Calculated properties

## ScAl5N6 [No. 157]
PET-OMAD-S+D3(BJ) (machine-learned potential) results
E_form: -1.6 eV/atom

## Na2LaScTe4 [P2/m]
DFT (PBEsol) results
E_form: -1.2 eV/atom

## NiAl2 [No. 225]
PET-OMat-S (machine-learned potential) results
lowest ω_opt(Γ) (< 0 if imaginary): 270.5 cm-1

## t-HfO2, -2.4% biaxial strain in the (100) plane
DFT (PBEsol) results
remark: without LO-TO splitting
highest phonon wavenumber at q = 0 (without LO–TO splitting): 687 cm-1
expt.: unstrained HfO2 (P21/c): highest zone-centre phonon = 773 cm⁻¹ (Raman scattering)

## Cs2V2Br5Cl [Amm2]
DFT (PBEsol) results
remark: not the ground state
E_form: -1.4 eV/atom

## Pt7Te [No. 225]
r2SCAN meta-GGA results
E_form: 0.1 eV/atom

## ordered Zr0.5Ti0.5O2Br2 [No. 5]
rVV10 results
bulk modulus B: 19 GPa

## MgCd4Te5 [R3m], +2.25% uniaxial strain along [1-100], other dimensions held
DFT (PBEsol) results
remark: without LO-TO splitting
highest phonon wavenumber at q = 0 (without LO–TO splitting): 254 cm-1

## ordered SrBr1.5Cl0.5 [No. 115]
DFT-LDA results
electron band mass: 0.31 m_0

## Ba2PdH4 [I4/mmm]
vdW-DF-cx results
E_form: -0.7 eV/atom

## Ge2Sn [I-4m2]
PET-OMAD-S (machine-learned potential) results
V/N: 27 Å3/atom

## TiW2CN2 [No. 38]
r2SCAN meta-GGA results
mass density: 12.43 g cm⁻³
mean nearest-neighbor separation: 2.157 Å
lattice constant a: 2.809 Å
unit cell dimension b: 2.897 Å
cell length c: 14.95 Å
average distance from the Ti site to its 6 nearest neighbors: 2.199 Å

## Ca2RuH6 [No. 225]
DFT-LDA results
remark: doubtful
hole effective mass mh* harmonically averaged over directions: 8.824 m_0

## Ta2W2O11 [No. 166]
rVV10 results
remark: doubtful
hole effective mass mh* harmonically averaged over directions: 2.211 m_0

## ordered Mg0.5Zn0.5S0.25Se0.75 [No. 156]
r2SCAN+D3(BJ)-ATM results
theoretical band gap Eg: 2.2 eV

## Ba2CaNbSe6 [C2/m]
DFT-LDA results
remark: doubtful: it includes the strain energy of another functional's geometry
E_form: -1.4 eV/atom

## Zn3Al [No. 221]
WC results
V/N: 14 Å3/atom

## SiO2 [No. 4], at 16 GPa
HSE06 hybrid DFT results
theoretical band gap Eg: 7.9 eV
expt.: SiO2 (phase not stated) at ambient pressure: band gap = 8.8 eV (approximate value)

## MnFe2ZnN [No. 123]
vdW-DF-C09 results
theoretical band gap Eg: 0.0 eV

## Co2MnNiB2 [No. 42]
DFT (PBEsol) results
magnetic moment: 0.8 μB per atom

## Au2Al2SeS3 [C2]
MACE-MPA-0 (machine-learned potential) results
E_form: -0.6 eV/atom

## Ba3CdN2O [P4/mmm]
r2SCAN meta-GGA results
mass density: 5.817 g cm⁻³
mean nearest-neighbor separation: 2.375 Å
lattice constant a: 4.116 Å
cell length c: 9.577 Å
average distance from the Cd site to its 2 nearest neighbors: 2.053 Å

## Cd2AuAg [Fm-3m]
r2SCAN meta-GGA results
electronic density of states near the Fermi level (within about 0.2 eV): 0.240 states/eV per atom
⟨vF⟩: 15.07 10⁵ m/s
intraband plasma frequency ωp (isotropic average): 8.777 eV
product of resistivity and electron mean free path, averaged over directions: 9.676 10⁻¹⁶ Ω m²

## MgSeO4 [No. 31]
DFT (PBEsol) results
εs: 7

## ordered HgSe0.8Te0.2 [No. 166]
HISS results
theoretical band gap Eg: 0.0 eV

## ScO2 [No. 12], -1.5% uniaxial strain along [100]
HSE06 hybrid DFT results
theoretical direct gap Eg,dir: 5.410 eV
E(ε) − E(0): 1.840 meV atom⁻¹
uniaxial normal stress (compression negative): -3.677 GPa

## ordered Hf0.25Ti0.75P [No. 221]
DFT (PBEsol) results
electronic density of states near the Fermi level (within about 0.2 eV): 0.589 states/eV per atom

## Ba2HfSe4 [No. 139]
PBEsol+D3(BJ) results
electron band mass: 0.17 m_0

## Zn2SiO4 [No. 121], +1% uniaxial strain along [001]
r2SCAN meta-GGA results
average strain perpendicular to the loading direction: -0.425 %

## Hf2NbAu [No. 123]
r2SCAN meta-GGA results
theoretical band gap Eg: 0.0 eV

## TiWSi2C4 [No. 156]
HSE06 hybrid DFT results
remark: without LO-TO splitting
highest phonon wavenumber at q = 0 (without LO–TO splitting): 791 cm-1

## NiAu3Al8 [No. 221]
DFT (PBEsol) results
E_form: -0.5 eV/atom